DFT results

We ran r²SCAN on tetragonal Cu3Ta (P4/mmm, #123) and found that its V/N is 13.1 Å^3/atom.

We ran r²SCAN on monoclinic Mn2YH (C2, #5) and found that its V/N is 15.4 Å^3/atom.

We ran r²SCAN on monoclinic Ti12La2Ba9O36 (Cm, #8) and found that its V/N is 12.9 Å^3/atom.

When trigonal TiSi3C4 (P3m1, #156) is calculated with HSE06, the V/N is 10.5 Å^3/atom.

We ran r2SCAN+rVV10 on orthorhombic ScCuBaTeSe2 (Cmcm, #63) and found that its V/N is 26.1 Å^3/atom.

We ran r²SCAN on orthorhombic Bi2PtNiTiCa (I212121, #24) and found that its V/N is 21.8 Å^3/atom.

When cubic lead disulfide (Pa-3, #205) is calculated with r2SCAN+rVV10, the V/N is 27.2 Å^3/atom.

We ran r2SCAN+rVV10 on orthorhombic ZnCsBrCl2 (Pnma, #62) and found that its V/N is 31.3 Å^3/atom.

We ran r²SCAN on Ta16B15 (Cmcm) and found that its V/N is 11.5 Å^3/atom.

We ran r²SCAN on rhombohedral Mg13LuCaLiSe15S (R3m, #160) and found that its V/N is 21.1 Å^3/atom.

When rhombohedral Pt2Os6CaSrSb24 (R-3, #148) is calculated with r²SCAN, the V/N is 24.3 Å^3/atom.

When rhombohedral AlZnAsSe (R3m, #160) is calculated with r²SCAN, the V/N is 22.8 Å^3/atom.

When Zn2InOF5 (Pmn21) is calculated with r2SCAN+rVV10, the V/N is 12.2 Å^3/atom.

When rhombohedral FeScB2O6 (R-3, #148) is calculated with r2SCAN+U, the V/N is 9.5 Å^3/atom.

When rhombohedral Sr4Hf3SiB8O24 (R-3, #148) is calculated with r²SCAN, the V/N is 11.6 Å^3/atom.

When InWO4 (C2/c) (no spin) is calculated with r²SCAN, the V/N is 12.8 Å^3/atom.

When SrTa2O6 (Pnma) is measured, the volume is 13.12 Å³/atom (diffraction). When trigonal strontium metatantalate (P-31m, #162) is calculated with HSEsol, the V/N is 14.1 Å^3/atom.

We ran r²SCAN on Ca2Al3O6 (I-43m) and found that its V/N is 16.5 Å^3/atom.

When cubic Cu4Pd3Ni (Im-3m, #229) is calculated with r²SCAN, the V/N is 12.8 Å^3/atom.

We ran r2SCANh on cubic Hf3ON3 (I-43m, #217) and found that its V/N is 13.2 Å^3/atom.

We ran r²SCAN on Y3ZrO (Pm-3m) and found that its V/N is 22.8 Å^3/atom.

When TiNbO2 (R-3m) is calculated with r2SCAN+U, the V/N is 11.9 Å^3/atom.

We ran r²SCAN on rhombohedral Au5Ag3S4 (R-3m, #166) and found that its V/N is 20.8 Å^3/atom.

When monoclinic tantalum oxide triiodide (C2/m, #12) is calculated with r2SCAN+rVV10, the V/N is 31.0 Å^3/atom.

When cubic TiZrBa2O6 (Fm-3m, #225) is calculated with r²SCAN, the V/N is 13.7 Å^3/atom.

In experiments on CuScO2 (P63/mmc), the volume is 12.79 Å³/atom (300 K, diffraction). When trigonal copper scandium oxide (P3m1, #156) is calculated with r2SCAN+U, the V/N is 11.7 Å^3/atom.

We ran r2SCAN+U on tetragonal CuTlO (P4/nmm, #129) and found that its V/N is 19.9 Å^3/atom.

When CsPrS2 (R-3m) is calculated with r2SCAN+rVV10, the V/N is 31.4 Å^3/atom.

When trigonal BiCaSbO6 (P312, #149) is calculated with r²SCAN, the V/N is 14.1 Å^3/atom.

We ran r²SCAN on tetragonal In2CuPS2 (I-4m2, #119) and found that its V/N is 22.7 Å^3/atom.

We ran r2SCANh on orthorhombic GaSiAs (P212121, #19) and found that its V/N is 19.8 Å^3/atom.

Measurements on Tl2Te (C2/c) find a volume of 32.68 Å³/atom (293 K, diffraction). We ran HSE06+D3 on Tl2Te (R-3m) and found that its V/N is 34.8 Å^3/atom.